Er3Ga5O12 (Ia-3d): calculated and measured properties

### Density
| source | value | notes |
|---|---|---|
| measured | 7.49 g/cm³ | garnet |
| r²SCAN | 7.62 g/cm³ | calculated |
| HSE06+D3 | 7.77 g/cm³ | calculated |

### Volume
| source | value | notes |
|---|---|---|
| measured | 11.50 Å³/atom | diffraction |
| HSE06+D3 | 11.13 Å³/atom | calculated |
| r²SCAN | 11.36 Å³/atom | calculated |